In the lab, GeTe2 (phase not stated) shows an optical gap of 0.84 eV (film, annealed at 80 °C, partly crystallised, Tauc plot). We ran SOGGA on germanium ditelluride (GeTe₂) (No. 122) and found that its computed band gap Eg is 0.00 eV. We ran PET-MAD-S 1.6 (machine-learned potential) on MgSn₃C (No. 221) (remark: without LO-TO splitting) and found that its highest Γ-point phonon frequency is 248 cm⁻¹. We ran rVV10 on C₁₈H₁₀F₂N₂ (No. 14) and found that its minimum optical phonon frequency ω_min at the Γ point (imaginary modes negative) is 16.65 cm⁻¹. We ran PBEsol+SOC on TiFeNiAl (F-43m) and found that its electronic DOS in a window of about ±0.2 eV centered on the Fermi energy is 0.808 states/eV per atom and its largest single-atom μ_orb (magnitude) is 0.004 Bohr magnetons. We ran r2SCAN on RuIrAg₃Al₅ (No. 8) and found that its ΔHf is -0.32 eV atom⁻¹. When LaPd4Ga (Cmmm) is calculated with r2SCAN, the computed band gap Eg is 0.00 eV. When Ti2PdNi3Al2 (P3m1) is calculated with PBEsol, the average volume per atom is 13.6 A^3/atom. We ran r2SCAN on In₃Ga₄BSb₈ (No. 156) (-2.4% uniaxial strain along [11-20]) and found that its mean lateral strain ε_lat is 0.562 %. We ran optB88-vdW+SOC on Ti₅Ru₆Al (No. 71) and found that its electronic DOS in a window of about ±0.4 eV centered on the Fermi energy is 0.338 states/eV per atom. We ran r2SCAN on DyPdAl₂ (No. 63) (remark: doubtful: it includes the strain energy of another functional's geometry) and found that its ΔHf is -0.82 eV atom⁻¹. We ran LDA on Y₂Pt₃PdGa₂ (No. 156) and found that its ΔHf is -1.05 eV atom⁻¹. We ran PBEsol on Cd5S2Se3 (I4/mmm) (-3.6% uniaxial strain along [001], other dimensions held) and found that its electronic DOS in a window of about ±0.2 eV centered on the Fermi energy is 0.247 states/eV per atom, its elastic strain energy is 14.19 meV/atom and its uniaxial normal stress (compression negative) is -5.961 GPa. We ran PBEsol on MgLa2SiO6 (R-3) and found that its average volume per atom is 10.9 A^3/atom. We ran MACE-MPA-0 (machine-learned potential) on GeSiO4 (Cc) and found that its ΔHf is -2.38 eV atom⁻¹. In experiments on unstrained Ni3Sn (P63/mmc), the volume is 12.89 Å³/atom (diffraction). When Ni3Sn (P63/mmc) (+2% uniaxial strain along [0001]) is calculated with PBEsol, the average volume per atom is 12.5 A^3/atom. We ran vdW-DF-cx on InGa3BAs5 (R3m) and found that its electronic DOS in a window of about ±0.2 eV centered on the Fermi energy is 0.029 states/eV per atom.